Computed values

Crystal & Symmetry & System & Method & Remark & Result & experiment \\
\hline
triclinic NaSbV4O12 & #2 & +2% (001) biaxial strain & PBEsol & - & average volume per atom 14.6 Å³ per atom & - \\
rhombohedral V3Cr3Ge2 & #155 & - & r2SCAN & - & average volume per atom 12.4 Å³ per atom & - \\
trigonal RuCoNiAl3 & #164 & P-3m1 configuration, 100% heteroatomic pairs & SevenNet-l3i5 (machine-learned potential) & - & vt (polycrystal) 3.064 km s⁻¹; θD from elastic constants 443.0 K & - \\
NaLiSnTeO6 & R3 & - & WC & doubtful: it includes the strain energy of another functional's geometry & heat of formation -1.62 eV/atom & - \\
monoclinic MnAsS4 & #12 & parallel spin configuration & LDA & - & largest on-site spin moment 2.159 μ_B & - \\
WO3 & P-421m & -0.8% uniaxial strain along [001] & PBEsol & - & calculated lowest direct band-gap energy E_dir 1.177 eV & unstrained WO3 (P21/c): smallest direct gap = 3.5 eV (direct optical gap, photoelectrochemical) \\
trigonal Sn2TeSe6 & #162 & - & HSE06+D3(BJ) & - & calculated band gap Eg 0.78 eV & - \\
tetragonal CrPd2Ag & #123 & - & PBEsol & - & lattice constant a 3.979 angstrom; c 3.734 angstrom; mass density 10.47 g/cm3; mean NN distance 2.729 angstrom; min. Pd–1NN distance 2.729 angstrom; longest Pd–neighbour distance in the first coordination sphere 2.814 angstrom & - \\
Ag2AlGaGeO6 & C2 & - & PBEsol & - & heat of formation -1.66 eV/atom & - \\
B7N2P2As3 & Cm & - & HSE06 & - & me* 0.48 m₀ & - \\
Mg3HfSe2Br6 & P21/c & - & r2SCAN & - & hole effective mass (harmonic mean over directions) 1.347 m₀ & - \\
rhombohedral ordered In0.25Ga0.75Sb0.75As0.25 & #160 & -3% uniaxial deformation along [11-20] & r2SCAN & - & average transverse strain 0.690 % & - \\
rhombohedral Mg4Pb3S6Se & #160 & - & r2SCAN & - & heat of formation -1.08 eV/atom & - \\
tetragonal RbMgCuTe2 & #119 & +3% uniaxial deformation along [110] & SCAN & - & calculated lowest direct band-gap energy E_dir 1.895 eV & - \\
rhombohedral Ti2GaC & #160 & - & PBEsol & - & density of states within about 0.2 eV of the Fermi energy 0.322 states/eV per atom; ⟨vF⟩ 4.468 10⁵ m/s; G_Hill 111.3 GPa; VRH-averaged elastic modulus E 267.3 GPa; elastic stiffness constant C11 318.9 GPa; elastic stiffness constant C12 75.99 GPa & - \\
tetragonal Cr2NiZn & #123 & - & PBEsol & - & calculated band gap Eg 0.00 eV & - \\
tetragonal Na2UF8 & #139 & - & HSE06 & - & calculated lowest direct band-gap energy E_dir 4.882 eV; hole effective mass (harmonic mean over directions) 4.230 m₀ & - \\
orthorhombic Tl2PdF3Cl & #38 & - & SevenNet-0 (machine-learned potential) & - & average volume per atom 23.3 Å³ per atom & - \\
triclinic La4Ni3PtO10 & #2 & (001)-plane biaxial strain: -3%, cell clamped out of plane & PBEsol & - & calculated band gap Eg 0.00 eV & - \\
trigonal AuAg2InSn4 & #164 & - & r2SCAN & - & density of states within about 0.2 eV of the Fermi energy 0.445 states/eV per atom & - \\
hexagonal FePdNi6 & #187 & - & PBEsol+DMFT & - & maximum PM-phase persistent d-shell moment 2.686 μ_B; maximum equal-time d-shell moment 2.868 μ_B & - \\
cubic CaAlCl6 & #225 & - & r2SCAN & - & heat of formation -1.68 eV/atom & - \\
monoclinic TiSn3S4Te4 & #5 & - & PBEsol & - & density of states within about 0.4 eV of the Fermi energy 0.412 states/eV per atom & - \\
orthorhombic BiAsTe & #62 & in the unit cell of BiAsSe & r2SCAN & - & mean NN distance 2.786 angstrom; average distance from the Te site to its 2 nearest neighbors 3.041 angstrom & - \\
triclinic C3H6N8 & #2 & -1% (001) biaxial strain & r²SCAN+D3(BJ) & - & average volume per atom 8.2 Å³ per atom & unstrained C3H6N8 (P-1): volume = 8.57 Å³/atom (150 K, diffraction) \\
tetragonal ordered PbS0.4Se0.2Te0.4 & #107 & P = 6 GPa & GW (G0W0 from HSE06) & doubtful & calculated band gap Eg 0.26 eV & - \\
monoclinic MgVF6 & #12 & -1% (100) biaxial strain & HISS & - & largest on-site spin moment 0.833 μ_B & - \\
HoNi3B2 & P6/mmm & - & PBEsol & not the ground state & mass density 9.306 g/cm3; mean NN distance 2.223 angstrom; lattice constant a 4.907 angstrom; c 3.103 angstrom; average distance from the Ni site to its 4 nearest neighbors 2.101 angstrom & - \\
tetragonal KLaSn2O6 & #121 & +1% (001) biaxial strain & PBEsol & - & strain energy 2.000 meV/atom; mean biaxial stress (tension positive) 2.626 GPa & - \\
Au2Cu3NiGa2 & Amm2 & - & PBEsol & - & softest optical mode frequency at q = 0 (negative if unstable) 29.55 cm^-1 & - \\
trigonal BAl2N2As & #156 & - & HSE06 & - & calculated band gap Eg 1.37 eV & - \\
trigonal Hf2RhCu3Al2 & #156 & - & HSE06 & - & density of states within about 0.2 eV of the Fermi energy 0.407 states/eV per atom & - \\